First-principles data

Calculations on MoNi3Cu2Pd2 (Pmm2) (1 + 1 superlattice) with HSE yield a density of states within about 0.4 eV of the Fermi level of 0.614 states/eV per atom.

With PET-OMat-S (machine-learned potential), we obtain for Mo2RhCo (I4/mmm) an elastic constant C44 of 148.3 GPa, a Poisson's ratio (Hill average) of 0.308, a longitudinal speed of sound in a polycrystal of 6.027 km/s, a transverse speed of sound in a polycrystal of 3.173 km/s and an elastic Debye temperature of 439.8 K.

With GGA-PBEsol, we obtain for Pt$_{2}$CrV (P4/mmm) (4 + 4 superlattice) a density of states within about 0.4 eV of the Fermi level of 1.015 states/eV per atom, a spin polarisation near the Fermi level of 15.40 % and a largest spin moment on one atom of 0.779 μB.

With HSE, we obtain for InS (Fm-3m) an energy of formation of -0.4 eV per atom. Measurements on InS (Pnnm) find a formation enthalpy of -0.7286 eV/atom (298 K).

Calculations on CoLaSiP (P4/nmm) with PBEsol+DMFT yield a largest lasting moment of a d shell in the paramagnet of 0.251 μB, a largest instantaneous moment of a d shell of 1.382 μB and a mass enhancement of the quasiparticles of 1.328.

With LDA, we obtain for MgCdTe2 (P-3m1) (1 + 1 superlattice) a volume of 26 Å³ per atom.

Calculations on Ba$_{3}$STe$_{2}$ (P-3m1) with LDA (remark: doubtful: it includes the strain energy of another functional's geometry) yield an energy of formation of -1.9 eV per atom.

Calculations on In2GaAlSb4 (Cm) with r²SCAN yield a calculated band gap of 0.3 eV.

Calculations on GaAlFe$_{6}$ (Pmmm) (3 + 3 superlattice) with r²SCAN yield a density of states within about 0.4 eV of the Fermi level of 0.745 states/eV per atom, a spin polarisation near the Fermi level of -52.85 % and a largest spin moment on one atom of 2.541 μB.

Calculations on Al$_{2}$Ga$_{2}$P$_{3}$Sb (P3m1) with r²SCAN yield a volume of 22 Å³ per atom.

Calculations on CaZnBiH (P3m1) with HSE yield a calculated band gap of 1.2 eV.

Calculations on AlB2-type lutetium diboride with HSE12s yield a calculated band gap of 0.0 eV.

Calculations on CdCoNdLaMg (Pmmm) (1 + 1 superlattice) with HSE yield a net moment of 0.6 μB per atom.

With SevenNet-0 (machine-learned potential), we obtain for ZnRuPt3 (P2/c) (2 + 2 superlattice) a shear modulus (Hill average) of 39.04 GPa, a Young's modulus (Hill average) of 110.0 GPa, a Poisson's ratio (Hill average) of 0.409, a longitudinal speed of sound in a polycrystal of 3.917 km/s, a transverse speed of sound in a polycrystal of 1.539 km/s and an elastic Debye temperature of 209.9 K.

With GGA-PBEsol, we obtain for PbZrBa$_{2}$O$_{6}$ (C2/m) a mean electron mass of 0.37 electron masses.

Calculations on Zn2HfSnO6 (R3) (2/2 superlattice) with GGA-PBEsol yield a mean electron mass of 0.29 electron masses.

With PET-MAD-S 1.6 (machine-learned potential), we obtain for CuInSeS (Pmm2) (1 + 1 superlattice) a volume of 23 Å³ per atom.

With HSE, we obtain for ZrRb$_{2}$I$_{3}$Br$_{3}$ (R-3m) (2 + 2 superlattice) an energy of formation of -1.6 eV per atom.

With r2SCAN+rVV10, we obtain for NiIrVSi$_{3}$ (R3m) (remark: doubtful: the gap is so narrow that the bands may be inverted) a mean electron mass of 2.66 electron masses.

With mTASK, we obtain for W$_{2}$MnMgO$_{8}$ (P2) (1 + 1 superlattice) (remark: not the ground state) a largest spin moment on one atom of 4.645 μB.

Calculations on PdRu (P-3m1) (4 + 4 superlattice) with LAK yield a density of states within about 0.4 eV of the Fermi level of 1.176 states/eV per atom.

Calculations on KGdS2 (R-3m) with SevenNet-0 (machine-learned potential) yield a volume of 27 Å³ per atom. Experiment gives it a volume of 26.29 Å³/atom (293 K, diffraction).

Calculations on KLaF$_{4}$ (P4/mmm) with MS1 yield an onset of strong absorption (10 per μm) of 7.768 eV, a reflectance at 589 nm of 4.305 %, a refractive index at 589 nm of 1.524, an extinction coefficient at 589 nm of 0.000, a refractive index at 193 nm of 1.679 and an extinction coefficient at 193 nm of 0.000.

Calculations on Li$_{2}$Se$_{2}$AsPS$_{2}$ (Pm) (1 + 1 superlattice) with RPA@r2SCAN (remark: doubtful: it includes the strain energy of another functional's geometry) yield an energy of formation of -0.7 eV per atom.

Calculations on a 2D form of MnSeTe (two layers, parallel, Se over Mn) with mTASK (remark: doubtful) yield a work function of 4.6 eV.

Calculations on scandium orthoniobate (P2$_{1}$2$_{1}$2) with r²SCAN yield a hole mass (harmonic mean over directions) of 1.712 m_e.

Calculations on Fe$_{2}$MnSi (P4/mmm) with GGA-PBEsol yield a density of states within about 0.4 eV of the Fermi level of 0.929 states/eV per atom, a spin polarisation near the Fermi level of -22.79 %, a largest spin moment on one atom of 2.132 μB, a magnetocrystalline anisotropy (positive for an easy axis) of -0.092 meV/atom, a magnetocrystalline anisotropy per volume (positive for an easy axis) of -1.346 MJ/m³ and an orbital moment of the most magnetic element of 0.017 μB.

With LDA, we obtain for NiCoPdPt$_{3}$Ge$_{6}$ (Pm) a density of states within about 0.4 eV of the Fermi level of 0.244 states/eV per atom.

Calculations on epsilon-tantalum mononitride (P-62m) with HSE yield a calculated band gap of 0.0 eV. When it is measured, the band gap is 0 eV (ε, hexagonal, a metal, no gap).

Calculations on Co$_{4}$VLu (F-43m) with r²SCAN yield a density of states within about 0.4 eV of the Fermi level of 1.031 states/eV per atom, a spin polarisation near the Fermi level of -31.45 % and a largest spin moment on one atom of 1.741 μB.

Calculations on FeCo2Ni2Pt (Cm) (2 + 2 superlattice) with EAM (force field) yield a volume of 11 Å³ per atom.

Calculations on BaHOBr (P6$_{3}$mc) with HSE (remark: doubtful: two programs disagree under PBEsol) yield a hole mass (harmonic mean over directions) of 2.038 m_e.